Simulation summary

PBEsol predicts that Sc8Fe2InGa5 (I4/mmm) has a mean atomic volume of 17.6 Å^3/atom.

PET-MAD-S 1.6+D3(BJ) (machine-learned potential) gives C$_{10}$H$_{10}$Cl$_{6}$IN$_{2}$P (C2/m) a mean atomic volume of 14.8 Å^3/atom.

r2SCAN predicts that Zn8Ge (I4/mmm) has a mean atomic volume of 14.9 Å^3/atom.

HSE06+D3 predicts that C$_{2}$N$_{4}$O$_{4}$S$_{3}$ (C2/c) (external pressure of 1.5 GPa) has a mean atomic volume of 14.1 Å^3/atom. Experimentally, C2N4O4S3 (C2/c) at ambient pressure has a volume of 15.61 Å³/atom (293 K, diffraction).

PBEsol gives BaInAlF$_{6}$ (P312) a mean atomic volume of 18.5 Å^3/atom.

r²SCAN+SOC gives AgCu$_{2}$Sb$_{4}$ (R$\bar{3}$m) a mean atomic volume of 22.5 Å^3/atom.

PET-OMAD-S (machine-learned potential) gives In$_{4}$AlPAs$_{4}$ (Imm2) a mean atomic volume of 26.5 Å^3/atom.

r2SCAN gives Nb3MoAs6 (Cm) (at 9 GPa) a mean atomic volume of 17.4 Å^3/atom.